Compound & Symmetry & Case & Method & Remark & Result & expt. \\
\hline
GeSi$_2$O$_6$ & C222, orthorhombic & -1% [001] uniaxial strain & rigid-ion Morse (force field) & - & energy relative to the unstrained cell 0.404 meV/atom; uniaxial stress, positive in tension -0.849 GPa & - \\
ordered Zr$_{0.5}$Ti$_{0.5}$O$_2$ & Cmmm, orthorhombic & +1.5% [001] uniaxial strain & PET-MAD-S 1.6+D3(BJ) (machine-learned potential) & - & lowest optical phonon at the zone centre (negative if imaginary) -216.8 cm⁻¹ & - \\
CoMoSiGe & Pmm2, orthorhombic & - & DFT-PBE & - & formation energy -0.10 eV/atom & - \\
ordered Hf$_{0.4}$Ti$_{0.6}$N & C2/m, monoclinic & (001) plane strained biaxially by -2.4% & DFT-PBE & - & density of states within about 0.2 eV of the Fermi level 0.389 states/eV per atom & - \\
MoNbS$_4$ & P$\bar{6}$m2, hexagonal & - & DFT (LDA) & - & density of states at the Fermi level 0.421 states/eV per atom & - \\
Na$_3$P & Fm$\bar{3}$m, cubic & - & DFT-PBE & - & computed band gap 0.54 eV & - \\
ZnCd$_2$SeTe$_2$ & Imm2, orthorhombic & - & WC & doubtful: it includes the strain energy of another functional's geometry & formation energy -0.43 eV/atom & - \\
Al$_9$CuAg$_2$ & P4/mmm, tetragonal & (001) plane strained biaxially by +0.8% & DFT-r2SCAN & - & computed band gap 0.00 eV & - \\
SnBaO$_2$Se & P4/mmm, tetragonal & - & DFT-PBE & - & density 6.095 g/cm³; mean distance to the nearest neighbour 2.447 Å; lattice constant a 4.343 Å; lattice constant c 5.301 Å; mean distance from the Se site to its 2 nearest neighbours 2.650 Å & - \\
SnHfS$_4$ & - & 2D form & DFT-r2SCAN & - & ionization potential 6.93 eV & - \\
LiAlVP3 & Ama2 & - & SCAN & - & density of states within about 0.4 eV of the Fermi level 0.352 states/eV per atom & - \\
Ti$_3$LiS$_6$ & P$\bar{3}$m1, trigonal & - & PBE+D3(BJ) & - & elastic constant C33 77.27 GPa; elastic constant C44 24.25 GPa; Poisson's ratio (Hill average) 0.203 & - \\
Zn$_3$Cd$_3$S$_4$Se$_2$ & P3m1, trigonal & (0001) plane strained biaxially by -1% & DFT-PBE & - & strain normal to the (0001) plane 0.690 % & - \\
MoW$_2$S$_9$ & Cmmm, orthorhombic & 1 GPa & DFT (LDA) & - & computed band gap 0.00 eV & - \\
Sb$_2$POI & P4/nmm, tetragonal & - & SevenNet-0 (machine-learned potential) & - & lowest optical phonon at the zone centre (negative if imaginary) -131.7 cm⁻¹ & - \\
ordered Sn$_{0.5}$Ge$_{0.5}$Se & Cm, monoclinic & - & DFT-PBEsol & - & mean distance from the Se site to its 6 nearest neighbours 2.886 Å & - \\
In$_2$GaScN$_4$ & P$\bar{4}$2m, tetragonal & - & DFT-PBE & - & volume 14.8 Å³/atom & - \\
Zn$_5$Hg$_2$CdTe$_8$ & Pm, monoclinic & - & DFT (LDA) & - & formation energy -0.30 eV/atom & - \\
SnHfSe$_4$ & - & 2D form & DFT-r2SCAN & - & mean distance to the nearest neighbour 2.683 Å; height between the outermost atoms 3.130 Å; lattice constant a 3.784 Å; lattice constant b 6.667 Å; mean distance from the Se site to its 3 nearest neighbours 2.702 Å & - \\
Ti$_4$Bi$_6$FeO$_{18}$ & Fmm2, orthorhombic & - & PBE+U & - & volume 13.9 Å³/atom & - \\
Cr3Pb & Pm-3n & - & MACE-MPA-0 (machine-learned potential) & - & shear modulus (Hill average) 22.96 GPa; Young's modulus (Hill average) 65.33 GPa; elastic constant C11 236.8 GPa; elastic constant C12 92.58 GPa; elastic constant C44 7.93 GPa; Poisson's ratio (Hill average) 0.423 & - \\
Al$_6$TaTi & Cmmm, orthorhombic & (010) plane strained biaxially by +1.5% & LAK & - & density of states within about 0.2 eV of the Fermi level 0.284 states/eV per atom & - \\
matlockite PbFCl & - & - & HSE06@PBE & - & computed band gap 4.50 eV & band gap 5.2 eV (single crystal, reflection spectroscopy) \\
Mn$_2$Al$_2$Ca$_4$O$_{11}$ & P4/mmm, tetragonal & - & DFT-PBE & not the ground state & volume 11.1 Å³/atom & - \\
SbTe$_4$ & P4/mcc, tetragonal & with the lattice vectors of NbTe$_4$ & DFT-PBE & - & lowest optical phonon at the zone centre (negative if imaginary) -41.22 cm⁻¹ & - \\
CdBaSi$_2$ & Amm2, orthorhombic & - & SevenNet-0 (machine-learned potential) & doubtful: it relaxed to a cell whose proportions differ from the given one's by over 8% & formation energy -0.20 eV/atom & - \\
Mn$_3$Li$_4$O$_6$ & P1, triclinic & - & DFT-r2SCAN & - & largest spin moment on one atom 4.410 μB & - \\
SnGdEr & P6$_3$/mmc, hexagonal & - & PBE+U & - & volume 27.7 Å³/atom & - \\
NbC & P6$_3$mc, hexagonal & - & DFT-PBEsol & - & volume 13.7 Å³/atom & NbC (Fm-3m): volume 11.16 Å³/atom (diffraction) \\
Sn$_2$Cu$_3$Ni$_3$ & R3m, rhombohedral & 10 GPa & DFT-PBEsol & - & change in volume -5.274 % & - \\
cubic perovskite PbCsF$_3$ & - & (001) plane strained biaxially by +1.5% & HSE06@PBE & - & computed band gap 3.75 eV & - \\
wurtzite AlSb & P6$_3$mc, hexagonal & - & DFT-PBE & - & density 4.102 g/cm³; mean distance to the nearest neighbour 2.691 Å; lattice constant a 4.387 Å; lattice constant c 7.224 Å; mean distance from the Sb site to its 4 nearest neighbours 2.694 Å & AlSb (cubic, F-43m): density 4.26 g/cm³ (298 K) \\